Calculated properties

r2SCAN meta-GGA predicts that Be₂AlB₂ (Pmma) has a mean atomic volume of 8.2 Å³/atom.

r2SCAN meta-GGA predicts that CsMnCrI₆ (Cmcm) has a mean atomic volume of 44.8 Å³/atom.

HSE06 hybrid DFT predicts that Ba₃Tc₂O₇ (I4/mmm) has a mean atomic volume of 14.4 Å³/atom.

r²SCAN+U predicts that Ce₃AcTe₂F₈ (Pmc2₁) has a mean atomic volume of 18.2 Å³/atom.

r2SCAN meta-GGA gives disodium acetylide (Pa3̄) a mean atomic volume of 17.8 Å³/atom. Experiment gives Na2C2 (I41/acd) a volume of 18.12 Å³/atom (diffraction).

r²SCAN+D3 gives (SBrF2)(BF4) (Cm) a mean atomic volume of 16.1 Å³/atom.

DFT (PBE) gives ReGa₂Ge (P2₁/c) a mean atomic volume of 18.7 Å³/atom.

DFT (PBEsol) gives KNi4As3 (P4/mmm) a mean atomic volume of 17.0 Å³/atom.

r2SCAN meta-GGA predicts that BST 50/50 (R3m) has a mean atomic volume of 12.5 Å³/atom.

r2SCAN meta-GGA gives Be11C4N2 (C2/m) a mean atomic volume of 7.3 Å³/atom.

r2SCAN meta-GGA predicts that SrSmIr (Pnma) has a mean atomic volume of 27.7 Å³/atom.

r2SCAN meta-GGA predicts that Ruddlesden–Popper Sr₂FeO₃F has a mean atomic volume of 13.9 Å³/atom. Experiment gives it a volume of 13.95 Å³/atom (diffraction).